Computed values

- Mg₃AsP (No. 148): r2SCAN+rVV10 E_f -0.7 eV per atom
- KAgF₄ (potassium tetrafluoroargentate) (No. 12): r2SCAN volume per atom 17 Å³/atom; vs measured: KAgF4 (I4/mcm): volume = 16.46 Å³/atom (diffraction)
- Ti₃Mo₂In (No. 123): isotropic Eliashberg theory in PBEsol superconducting critical temperature Tc from the isotropic Eliashberg equations 3.0 K
- CsCaICl₂ (No. 140): r2SCAN electronic part of the relative permittivity at the r²SCAN level 2.92